With r2SCAN, we obtain for NaMoRe2O6 (No. 2) a largest atomic moment of 0.89 μB, a magnetisation of 0.00 T and a lead of parallel spins over the best other order of -14 meV per magnetic atom.
With r2SCAN, we obtain for TiVS2 (No. 194) a bulk modulus of 106 GPa.
With r²SCAN+rVV10, we obtain for SbSe3 (P21/m) a volume of 28 Å³ per atom.
Calculations on CrTiO4 (No. 109) with r²SCAN+U yield a density of 4.55 g/cm³, an energy above competing phases of 52 meV/atom and a states at Fermi level of 0.04 per eV per atom.
With r2SCAN, we obtain for MgZrFe2Co2 (No. 44) a calculated band gap of 0.0 eV.
With r²SCAN+rVV10, we obtain for SnNbF6 (No. 137) a calculated least direct gap of 2.64 eV.
With r2SCAN, we obtain for Na3TbHfO5 (P21/c) an energy of formation of -2.9 eV per atom.
Calculations on the (221) surface plane of Ti2VAl (No. 63) with r2SCAN yield a work function of 4.2 eV.
Calculations on 3R-zirconium dichloride with r2SCAN yield a volume of 23 Å³ per atom. When it is measured, the volume is 21.33 Å³/atom (diffraction).
Calculations on MnFeN (No. 157) with LDA (remark: the magnetic order is undecided) yield a largest atomic moment of 1.12 μB, a magnetisation of 0.67 T, a size of the spin polarisation at Fermi level of 21 % and a lead of parallel spins over the best other order of 0.0 meV per magnetic atom.
Calculations on the (101) surface of Sn4SbSe7 (Cm) with r²SCAN+rVV10 yield a surface energy of 0.4 J/m².
Calculations on Be8BC2N (P4/mmm) with r2SCAN yield a shear modulus of 190 GPa and a Young's modulus of 427 GPa.
With r2SCAN, we obtain for Os5Ir2B7 (No. 187) a net moment of 0.0 μB per atom.
With r²SCAN+U, we obtain for CuFeTeO5F (No. 33) a bulk modulus of 179 GPa.
Calculations on the (12-32) surface plane of beryllium silicon nitride (BeSiN2) (No. 155) with r2SCAN (remark: may be polar) yield a surface energy of 2.0 J/m².
Calculations on La3Th3PaO13 (No. 146) with r2SCAN yield a bulk modulus of 164 GPa.
Calculations on InGaS (P31m) with r²SCAN+rVV10 yield an energy of formation of -0.3 eV per atom.
With r²SCAN+rVV10, we obtain for Ga2TaSe5 (P1) a largest atomic moment of 0.39 μB, a magnetisation of 0.00 T and a lead of parallel spins over the best other order of -40 meV per magnetic atom.
Calculations on Ti2OsO6 (Pmn21) with r²SCAN+U yield a gain of the lowest order found, collinear or not, over the try's own of 0.0 meV per magnetic atom, a gain of a non-collinear order with the crystal held of 0.0 meV per magnetic atom, a gain of a non-collinear order over the lowest collinear one of 0.0 meV per magnetic atom, a gain of a non-coplanar order over the lowest flat or collinear one of 0.0 meV per magnetic atom, a lead of the lowest order, collinear or not, over parallel spins of 32 meV per magnetic atom and a magnetisation with spins free to turn of 0.00 T.
With r2SCAN, we obtain for Sc5Co4Pd6Al4Sb (I-4) a largest atomic moment of 1.59 μB, a magnetisation of 0.00 T, a size of the spin polarisation at Fermi level of 0.00 % and a lead of parallel spins over the best other order of -14 meV per magnetic atom.
With r2SCAN, we obtain for KCu2Ni2S3 (No. 25) an energy of formation of -0.5 eV per atom.
With r²SCAN+rVV10, we obtain for SnGeSiS6 (No. 1) a density of 3.30 g/cm³, an energy above competing phases of 6 meV/atom and a cohesive energy of 3.98 eV/atom.
Calculations on PtGa2SiS6 (No. 14) with HSE06+D3 yield a volume of 20 Å³ per atom.
Calculations on SrCu3SbO5 (No. 4) with r2SCAN yield a net moment of 0.0 μB per atom.